How well do first-principles methods describe C8H14 (P21/c)?

Volume: calculated: r2SCAN+rVV10 8.22 Å³/atom | lab: 8.99 Å³/atom (150 K, diffraction)